Calculated properties

Within MACE-MPA-0 (machine-learned potential), Ti2Cr6CN3 (C2) is found to have a cell volume per atom of 10 Å^3/atom.
B2 NiAl (Pm-3m) was studied in LDA, where its cell volume per atom equals 11 Å^3/atom. In experiments on it, the volume is 11.96 Å³/atom (diffraction).